First-principles data

| Formula | Symmetry | Case | expt. | Functional | Remark | Result |
|---|---|---|---|---|---|---|
| trigonal Zn6SeS2Te3 | P31m | - | - | Stillinger-Weber (force field) | without LO-TO splitting | highest optical phonon frequency at Γ 412 cm⁻¹ |
| Sr2SnPbO6 | I4/m | - | - | LDA (VWN) | - | computed lowest direct band-gap energy E_dir 0.923 eV |
| tetragonal In5AlP6 | P-4m2 | -2.4% [001] uniaxial strain | - | PBE | - | cell volume per atom 25.2 Å3/atom |
| cubic FeNi2 | Fd-3m | - | FeNi2 (alloy, Fm-3m): saturation moment per atom = 1.444 μB (2 K, SQUID) | PBE | - | magnetic moment 1.39 Bohr magnetons per atom |